Simulation summary

[r²SCAN+rVV10] BrCa2CrO3 [P4/nmm] (remark: not the ground state): net magnetic moment = 0.43 μB per atom
[PBEsol] LaHfNO2 [Pmma], at 7.5 GPa: mean electron effective mass = 0.49 electron masses
[LAK] TaNbPd [P4/nmm]: density of states within about 0.2 eV of the Fermi level = 0.763 states/eV per atom
[HSE06] ordered Ga0.75Al0.25P0.25As0.75 [Pmm2]: theoretical smallest direct gap = 1.811 eV
[HSEsol] VNi3Se4 [P-42m], +1% biaxial strain in the (001) plane: density of states within about 0.2 eV of the Fermi level = 0.708 states/eV per atom, energy relative to the unstrained cell = 1.000 meV/atom, mean in-plane stress, positive in tension = 0.864 GPa
[r2SCAN] Ba3Bi2 [R-3c]: mean electron effective mass = 0.19 electron masses
[SCC-DFTB+LJ (tight binding)] C9H5N [P-1]: theoretical band gap = 3.73 eV
[SevenNet-0 (machine-learned potential)] V4Co4Zn3Cu [I4mm]: bulk modulus = 173 GPa
[PBEsol] ordered Zr0.25Ti0.75O2 [Pm], -1.2% uniaxial strain along [010]: volume = 12.0 Å³ per atom
[PBEsol] B1 InN, at 1 GPa: bulk modulus = 183 GPa [experiment: InN (Fm-3m) at ambient pressure: bulk modulus = 170 GPa]
[LDA] C2HfSi [P63mc] (remark: doubtful: it includes the strain energy of another functional's geometry): formation energy = -0.03 eV per atom
[PET-OMat-S (machine-learned potential)] In2SbSe [R-3m]: elastic constant C44 = 18.67 GPa, Poisson's ratio (Hill average) = 0.364, longitudinal speed of sound in a polycrystal = 3.220 km/s, transverse speed of sound in a polycrystal = 1.487 km/s, elastic Debye temperature = 165.4 K
[PBEsol] Ag3CoNi4 [P4mm]: theoretical band gap = 0.00 eV
[r2SCAN] Cd2MgPd5 [I4/mmm]: volume = 16.1 Å³ per atom
[HSE12+SOC] Ge4Pt2Ta3Zr [Cm], +1% uniaxial strain along [001], other dimensions held: theoretical band gap = 0.00 eV
[PET-OMAD-S (machine-learned potential)] Li4Sr4Bi3Sb [I4mm]: volume = 28.1 Å³ per atom
[LDA] LiO6Pb2V [R3] (remark: doubtful: it includes the strain energy of another functional's geometry): formation energy = -1.94 eV per atom
[HSE06] zircon LuO4V, +1% uniaxial strain along [110]: theoretical band gap = 4.45 eV [experiment: unstrained LuO4V (I41/amd): band gap = 3.79 eV (normal-incidence reflectance maximum)]
[TM] AuInSn [C2/m] (remark: doubtful: it includes the strain energy of another functional's geometry): formation energy = -0.11 eV per atom
[EAM (force field)] Co2PtNi [Pmma] (remark: without LO-TO splitting): highest zone-center phonon frequency = 291 cm⁻¹
[MACE-MPA-0 (machine-learned potential)] BaAl4Se7 [C2/c]: volume = 29.6 Å³ per atom [experiment: BaAl4Se7 (Pc): volume = 25.32 Å³/atom (93 K, diffraction)]
[r2SCAN] Hf2CAs [P63/mmc], +1% biaxial strain in the (0001) plane: strain normal to the (0001) plane = -0.635 %
[LDA] Cu3Ag [Pmm2]: density of states within about 0.2 eV of the Fermi level = 0.321 states/eV per atom
[RPA@PBEsol] Co3V [Pm-3m] (remark: doubtful: it includes the strain energy of another functional's geometry): formation energy = -0.08 eV per atom
[MACE-MPA-0 (machine-learned potential)] CoAgCu3 [R3m]: elastic constant C44 = 36.04 GPa, Poisson's ratio (Hill average) = 0.343, longitudinal speed of sound in a polycrystal = 4.516 km/s, transverse speed of sound in a polycrystal = 2.210 km/s, elastic Debye temperature = 313.0 K
[DD-r²SCANH] B2C8HgN8 [P-3m1], on the lattice of ZnB2C8N8: theoretical band gap = 8.25 eV
[rVV10] C4H6O2 [Fdd2], at 4 GPa: volume = 7.7 Å³ per atom
[HSE06] NiO6SrTaY [F-43m]: net magnetic moment = 0.20 μB per atom
[r²SCAN+rVV10] ordered MoTaS2.5Te1.5 [P3m1]: bulk modulus = 49 GPa
[vdW-DF-cx] ordered Zn0.8Hg0.2Se0.2Te0.8 [P1], +2.4% biaxial strain in the (001) plane, other dimensions held: hole mass (harmonic mean over directions) = 0.137 m_e
[PET-OMat-S (machine-learned potential)] ordered Cd0.25Zn0.75S0.75Te0.25 [R3m]: bulk modulus = 56 GPa
[rSCAN] Co4NbRu [F-43m], -0.75% biaxial strain in the (111) plane: net magnetic moment = 1.20 μB per atom